Computed values

Within r2SCAN, HfZr2Cu (P4/mmm) is found to have a density of states within about 0.2 eV of the Fermi level of 0.758 states/eV per atom, a mean Fermi velocity of 2.859 10⁵ m/s, a Drude plasma energy (mean over directions) of 3.284 eV, a Drude plasma energy (in the basal plane) of 3.499 eV and a resistivity times mean free path, ρλ (in the basal plane) of 16.34 10⁻¹⁶ Ω m².
HfWPtS6 (P3m1) was studied in r²SCAN+rVV10, where its density equals 6.984 g/cm³, its mean distance to the nearest neighbour equals 2.447 Å, its lattice constant a equals 3.479 Å, its lattice constant c equals 17.00 Å and its mean distance from the W site to its 6 nearest neighbours equals 2.457 Å.
Within r2SCAN, ScF$_{3}$ (P$\bar{3}$m1) is found to have a static dielectric constant of 17.7.
Ru$_{2}$ScSrGe$_{2}$ (P4mm) was studied in MS0, where its density of states within about 0.2 eV of the Fermi level equals 0.512 states/eV per atom.
Within r2SCAN, θ-Al$_{2}$O$_{3}$ (uniaxially strained by -0.5% along [010]) (remark: without LO-TO splitting) is found to have a highest zone-center phonon frequency of 845 cm-1. Experiment gives unstrained Al2O3 (corundum, R-3c) a highest zone-centre phonon of 751 cm⁻¹ (ceramic, Raman backscattering).
Within SCAN, LiAgO2 (C2/m) is found to have a formation energy of -0.96 eV/atom.
Ag$_{2}$TeS (Cmc2$_{1}$) was studied in PBEsol, where its lattice constant a equals 4.437 Å, its lattice constant b equals 10.35 Å, its lattice constant c equals 8.223 Å, its density equals 6.606 g/cm³ and its mean distance to the nearest neighbour equals 2.524 Å.
Within HSE06, RuNi$_{2}$Co (I4/mmm) is found to have a volume of 11.0 Å³/atom.
CdNa$_{2}$SiSe$_{4}$ (I$\bar{4}$) was studied in r2SCAN, where its calculated band gap equals 2.52 eV.
PbAg$_{2}$SrCl$_{6}$ (R$\bar{3}$) (uniaxially strained by +1.5% along [1$\bar{1}$00], zero transverse strain) was studied in HSE06, where its mean distance to the nearest neighbour equals 2.717 Å, its shortest distance from Cl to its first shell of neighbours equals 2.664 Å and its longest distance from Cl to its first shell of neighbours equals 3.079 Å.
Ir$_{10}$ReMn (C2/m) was studied in r²SCAN+SOC, where its density of states within about 0.4 eV of the Fermi level equals 0.812 states/eV per atom, its largest spin moment on one atom equals 3.510 μB and its largest orbital moment on one atom, in size equals 0.081 μB.
ZnAuPt (I4mm) was studied in r2SCAN, where its formation energy equals -0.32 eV/atom.